DFT results

We ran rev-vdW-DF2 on β-gallium(II) sulfide (P6_3/mmc, No. 194) (uniaxial strain ∥ [11-20]: +1.5%) and found that its atomic volume is 21.8 Å³ per atom. As measured, unstrained GaS (P63/mmc) has a volume of 21.57 Å³/atom (diffraction). We ran DFT-PBEsol on SmScSi (I4/mmm) (+2.4% biaxial strain in the (100) plane, other dimensions held) and found that its electronic density of states near the Fermi level (within about 0.2 eV) is 4.169 states/eV per atom, its spin polarization near the Fermi level is 91.04 %, its maximum atom-resolved spin moment is 5.480 μB, its strain energy per atom is 10.46 meV atom⁻¹ and its half-trace of the in-plane stress tensor (compression negative) is 2.945 GPa. We ran DFT (LDA) on C10H6Cl2N2S2 (P-1, No. 2) (remark: doubtful) and found that its orientationally averaged effective hole mass (harmonic average) is 9.257 m_0. When Cd3Sn2S2Te3 (R3m) is calculated with MVS, the electronic density of states near the Fermi level (within about 0.2 eV) is 0.102 states/eV per atom. When BiC3LuN6 (R3, No. 146) (+2% biaxial strain in (0001), no Poisson relaxation) is calculated with r2SCANh, the calculated band gap E_g is 3.96 eV. We ran r2SCAN+rVV10 on CdClI (C2/m, No. 12) and found that its atomic volume is 30.5 Å³ per atom. We ran DFT-HSE06 on MoPt2 (Immm, No. 71) (-2% equibiaxial strain in (010)) and found that its electronic density of states near the Fermi level (within about 0.2 eV) is 0.474 states/eV per atom, its mean Fermi velocity ⟨v_F⟩ is 6.779 10⁵ m/s, its strain energy per atom is 17.93 meV atom⁻¹ and its half-trace of the in-plane stress tensor (compression negative) is -10.34 GPa. We ran LAK on AsITe (C2, No. 5) (remark: doubtful: it includes the strain energy of another functional's geometry) and found that its formation energy from the elements is -0.04 eV per atom. We ran DFT-HSE06 on BaAg2SnSe4 (I-42m) and found that its calculated band gap E_g is 0.65 eV. Experimentally, BaAg2SnSe4 (orthorhombic, I222) has a band gap of 1.42 eV. When Al7As4Sb3 (R3, No. 146) (uniaxial strain ∥ [0001]: +1.6%) is calculated with DFT-PBEsol, the calculated band gap E_g is 1.13 eV. Measurements on Al7As4Sb3 (alloy, F-43m) find a band gap of 1.64 eV (film, photocurrent spectrum). We ran DFT-PBEsol on zinc selenate (I4_1/a, No. 88) (remark: doubtful: it relaxed to a cell whose proportions differ from the given one's by over 8%) and found that its orientationally averaged effective hole mass (harmonic average) is 3.360 m_0. When ZnHg3P8 (C2/m) (+1.5% biaxial strain in the (100) plane) is calculated with LAK (remark: doubtful: a label or description may not fit the structure that was computed), the electronic density of states near the Fermi level (within about 0.4 eV) is 0.127 states/eV per atom. We ran GW (G0W0 from HSE06) on CsCuSe (P63/mmc) and found that its calculated band gap E_g is 1.54 eV. We ran DFT-r2SCAN on CaLi (Pm-3m, No. 221) and found that its crystal density is 1.214 g/cm^3, its mean nearest-neighbor separation is 3.470 Å, its unit cell dimension a is 4.006 Å and its average Li-site bond length (8 nearest neighbors) is 3.470 Å. When Zr2TiSe6 (P-31m) is calculated with rev-vdW-DF2, the atomic volume is 23.9 Å³ per atom. We ran DFT-HSE06 on Cd2HgPbSe4 (Fmm2, No. 42) and found that its unit cell dimension a is 8.958 Å, its b is 8.954 Å, its c is 12.65 Å, its crystal density is 6.209 g/cm^3 and its mean nearest-neighbor separation is 2.713 Å. We ran DFT-PBEsol on CaC4O4 (I41/amd) (-0.8% uniaxial strain along [100]) (remark: doubtful) and found that its orientationally averaged effective hole mass (harmonic average) is 2.700 m_0. We ran DFT-r2SCAN on Al2CNTa4 (P-3m1, No. 164) and found that its atomic volume is 14.0 Å³ per atom. We ran DFT-r2SCAN on BaCaPb (P4/nmm, No. 129) and found that its calculated band gap E_g is 0.46 eV. When Cd6SSeTe4 (P3m1, No. 156) is calculated with Stillinger-Weber (force field) (remark: without LO-TO splitting), the maximum zone-center phonon frequency (no LO-TO splitting) is 334 1/cm. When Ge3Pt2 (P-3m1, No. 164) is calculated with SevenNet-0 (machine-learned potential), the lowest ω_opt(Γ) (< 0 if imaginary) is 36.38 1/cm. When a 2D slab of ordered In0.75Ga0.25Te (ε_xx = +1.5%, other strain components zero, x ∥ shortest lattice vector) is calculated with DFT-r2SCAN, the mean nearest-neighbor separation is 2.741 Å, the vertical distance between the top and bottom atoms is 5.499 Å, the minimum distance from Ga to its nearest neighbors is 2.638 Å and the distance from gallium to the furthest atom in its first coordination sphere is 2.737 Å. We ran DFT-PBEsol on Li2CaMgBr6 (R3) and found that its lowest ω_opt(Γ) (< 0 if imaginary) is 59.49 1/cm. When Cr2Ga2Se5 (P-3m1, No. 164) is calculated with DFT (LDA), the net spin moment is 0.79 μB per atom.